{"compound": "Pd2Sc23Ga7O48", "space_group": "P1", "method": "HSE06 hybrid DFT", "net spin moment [μ_B/atom]": 0.03}
{"compound": "NaRhS2", "space_group": "P-3m1", "method": "r2SCAN meta-GGA", "net spin moment [μ_B/atom]": 0.00}
{"compound": "Li4CaLaSbTe2Se", "space_group": "P3m1", "method": "r²SCAN+rVV10", "net spin moment [μ_B/atom]": 0.00}
{"compound": "CsMgAs", "space_group": "P4/nmm", "method": "r²SCAN+rVV10", "net spin moment [μ_B/atom]": 0.00}
{"compound": "Ti6TaZn3Ga18", "space_group": "R-3", "method": "r2SCAN meta-GGA", "net spin moment [μ_B/atom]": 0.00}
{"compound": "Na2LuBiTe4", "space_group": "R-3m", "method": "r²SCAN+rVV10", "net spin moment [μ_B/atom]": 0.00}
{"compound": "Pt4Ag4Ga", "space_group": "R-3m", "method": "revTPSS", "net spin moment [μ_B/atom]": 0.00}
{"compound": "Rb2Rh4SiAs3", "space_group": "P4mm", "method": "r2SCAN meta-GGA", "net spin moment [μ_B/atom]": 0.00}
{"compound": "Li2LaBiTe", "space_group": "R-3m", "method": "r²SCAN+D4", "net spin moment [μ_B/atom]": 0.00}
{"compound": "Zr3Ru4Bi", "space_group": "Im-3m", "method": "r²SCAN+rVV10", "remark": "the magnetic order is undecided", "net spin moment [μ_B/atom]": 0.00}
{"compound": "CuAl2PN4", "space_group": "I-42m", "method": "r²SCAN+rVV10", "net spin moment [μ_B/atom]": 0.00}
{"compound": "Zr3Pt2CuIn2Sb", "space_group": "Amm2", "method": "r2SCAN meta-GGA", "net spin moment [μ_B/atom]": 0.00}
{"compound": "Ti10Hg2PbB16", "space_group": "P3m1", "method": "r2SCAN meta-GGA", "net spin moment [μ_B/atom]": 0.00}
{"compound": "Mg5Ag9", "space_group": "Pmma", "method": "r2SCAN meta-GGA", "net spin moment [μ_B/atom]": 0.00}
{"compound": "Nd2HfBO2N3", "space_group": "Pnma", "method": "r2SCAN meta-GGA", "remark": "4f moments left out", "net spin moment [μ_B/atom]": 0.00}
{"compound": "BaZn3Ga2", "space_group": "Cmcm", "method": "DFT-LDA", "net spin moment [μ_B/atom]": 0.00}
{"compound": "Mo2AlB2", "space_group": "Pmmn", "method": "r2SCAN meta-GGA", "net spin moment [μ_B/atom]": 0.00}
{"compound": "Li2ZnSnSe4", "space_group": "I-4", "method": "r²SCAN+rVV10", "net spin moment [μ_B/atom]": 0.00}
{"compound": "orthorhombic dimanganese boride", "method": "r2SCAN meta-GGA", "net spin moment [μ_B/atom]": 0.00}
{"compound": "KSc24Te27", "space_group": "C2/m", "method": "r²SCAN+rVV10", "net spin moment [μ_B/atom]": 0.00}
{"compound": "ScPt4Zn11", "space_group": "P4/mmm", "method": "DFT (PBEsol)", "net spin moment [μ_B/atom]": 0.00}
{"compound": "HgIr2Se4", "space_group": "P2/m", "method": "r2SCAN meta-GGA", "net spin moment [μ_B/atom]": 0.00}
{"compound": "LuAlTe3", "space_group": "Pnnm", "method": "HSE06+D3", "net spin moment [μ_B/atom]": 0.00}
{"compound": "AgCd2AlO4", "space_group": "I-42m", "method": "r2SCAN meta-GGA", "net spin moment [μ_B/atom]": 0.00}
{"compound": "GaAl3O6", "space_group": "R3", "method": "r²SCAN+rVV10", "net spin moment [μ_B/atom]": 0.00}
{"compound": "La6Zn4O13", "space_group": "Cm", "method": "r²SCAN+U", "net spin moment [μ_B/atom]": 0.00}
{"compound": "La2Au", "space_group": "Pnma", "method": "r2SCAN meta-GGA", "net spin moment [μ_B/atom]": 0.00}
{"compound": "Tl3NbS4", "space_group": "Pnma", "method": "r²SCAN+rVV10", "net spin moment [μ_B/atom]": 0.00}
{"compound": "BaCuAu", "space_group": "P63/mmc", "method": "r2SCAN meta-GGA", "net spin moment [μ_B/atom]": 0.00}
{"compound": "quaternary Heusler MnCoNiSn", "method": "r2SCAN meta-GGA", "net spin moment [μ_B/atom]": 1.49, "expt.": "saturation moment per atom = 1.2 μB (5 K, magnetisation isotherm to 50 kOe)"}
{"compound": "Si4O7Te", "space_group": "P-62c", "method": "r2SCAN meta-GGA", "net spin moment [μ_B/atom]": 0.00}
{"compound": "ScCo2B2", "space_group": "I4/mmm", "method": "r2SCAN meta-GGA", "net spin moment [μ_B/atom]": 0.00}